Calculated properties

AuAl in Pnma; DFT-r2SCAN; volume 17.2 Å³/atom
tetragonal Co2ZnGe(110) in P4/mmm, 4.0-Å-thick slab; DFT-r2SCAN; density of states within about 0.2 eV of the Fermi level 0.676 states/eV per atom; spin polarisation near the Fermi level -34.81 %; largest spin moment on one atom 1.653 μB
tetragonal ScNb2Rh9 in P4/mmm; DFT-PBEsol; formation energy -0.57 eV/atom
monoclinic Pb7SnS6Se2 in P2/m; WC; calculated gap between filled and empty levels 0.037 eV
monoclinic ordered In0.5Ga0.5N in Pm, lead dopant on an indium site (site 2 of 3), site fraction 1/6; vdW-DF3-opt2; substitution energy 2.01 eV
HfZr5Cu10 in I4/mmm; DFT-PBEsol; calculated band gap 0.00 eV
trigonal CoPtF6 in P-31c; r²SCAN+SOC; largest spin moment on one atom 2.742 μB; largest orbital moment on one atom, in size 0.067 μB
ZnO in I4/m, (100) surface, 8.2 Å film; DFT-HSE06; calculated band gap 3.01 eV; vs measured: bulk ZnO (phase not stated): band gap = 3.2 eV (near room temperature)
cubic Ta15Ru in Pm-3m, neutral tantalum monovacancy (site 1 of 4), 32-site supercell, μ_Ru at the Ru-rich limit; PET-OMAD-S (machine-learned potential); formation energy 3.19 eV
cubic Rb2LiLuCl6 in Fm-3m; vdW-DF-cx; calculated widest gap near the Fermi level 5.282 eV; calculated gap between filled and empty levels 5.282 eV
tetragonal TaNb2Al in P4/mmm; DFT-r2SCAN; density of states within about 0.4 eV of the Fermi level 0.655 states/eV per atom
tetragonal SrAu2Sn2(100) in P4/nmm, 4.6-Å-thick slab; rMS-RPBEl; calculated band gap 0.00 eV
Y2Pd2Cu3 in C2/m, (100) surface, 8.9 Å film; PET-OMat-S (machine-learned potential); surface energy 1.15 J/m2
Ba2AgSbO6 in I4/m, (100) surface, 5.6 Å film; MS0; electron affinity 4.77 eV
tetragonal Hf2MnRh in P4/mmm, neutral manganese-on-rhodium antisite defect, 32-site supercell; HSE12s; density of states within about 0.4 eV of the Fermi level 0.220 states/eV per atom
RuAl2 in I4/mmm, Na substituting for Ru, 1 in 9; AM05 (remark: doubtful: it includes the strain energy of another functional's geometry); substitution energy 4.24 eV
Au4AgSn, film with its surfaces parallel to the (010) planes, ca. 13 Å thick, in the ordered crystal's own setting, outermost Au sites occupied by In; DFT-r2SCAN; density of states within about 0.2 eV of the Fermi level 0.306 states/eV per atom
orthorhombic Ta4W3Ir in Pmmm; TM; density of states within about 0.4 eV of the Fermi level 0.523 states/eV per atom
tetragonal YCuAs2(100) in I4/mmm, 9.6-Å-thick slab; DFT-PBEsol; density of states within about 0.2 eV of the Fermi level 0.308 states/eV per atom
rhombohedral ZnIn2SnO6 in R3, neutral native tin interstitial, 40-site supercell; DFT-r2SCAN; largest shift of a host atom 1.460 Å
TiMoC in R3m, (11-20) surface, 7.5 Å film; DFT-PBEsol; work function 3.42 eV
tetragonal HfTi2Ga2(100) in P4/mbm, 7.2-Å-thick slab; PBEsol+DMFT; largest lasting moment of a d shell in the paramagnet 0.375 μB; largest instantaneous moment of a d shell 1.710 μB; mass enhancement of the quasiparticles 1.183
monoclinic Ti4TaAl5 in P2/m, neutral titanium-on-aluminum antisite defect (site 1 of 3), 30-atom supercell, elemental reference states; DFT-HSE06 (remark: doubtful: it includes the strain energy of another functional's geometry); formation energy 1.13 eV
orthorhombic LaGaO3 in Pnma; DFT-HSE06; calculated widest gap near the Fermi level 5.525 eV; calculated gap between filled and empty levels 5.525 eV; vs measured: band gap = 4.4 eV
Y3MoC3 in Cmcm, neutral Mo-on-Y antisite (site 1 of 2), 28-atom cell; r²SCAN+rVV10; density of states within about 0.4 eV of the Fermi level 0.354 states/eV per atom
Zr2Al2Si2C5 in R-3m; DFT-PBEsol; density of states within about 0.4 eV of the Fermi level 0.142 states/eV per atom
tetragonal MgPt5Ag2(100) in I4/mmm, 3.9-Å-thick slab; r²SCAN+SOC; electron affinity 4.87 eV
Cd3Zn3S4Te2 in Cm, neutral Cd vacancy (site 3 of 3), 36-atom cell; DFT-HSE06; calculated widest gap near the Fermi level 1.689 eV; calculated gap between filled and empty levels 0.000 eV
Pt2Ag5, (100) film, about 9 Å thick ({310} on the underlying cubic axes), with Hg for the outermost Ag; v2-sregTM; work function 4.89 eV
HgTlCl, film with its surfaces parallel to the (100) planes, slab thickness of about 9 Å, surface indexed in the ordered cell; DFT-PBEsol; lattice constant a 4.364 Å; lattice constant b 8.851 Å; mean distance to the nearest neighbour 2.979 Å; height between the outermost atoms 6.857 Å
Cu2Sb-type MnAlGe in P4/nmm, tin dopant on a germanium site, site fraction 1/8; DFT-r2SCAN; lattice constant a 3.896 Å; lattice constant c 6.017 Å; mean distance from the doped site to its 9 nearest neighbours 2.736 Å; change in volume per atom 2.639 %
orthorhombic ordered Ga0.5Al0.5Sb in Pca2_1; DFT-PBEsol; formation energy -0.03 eV/atom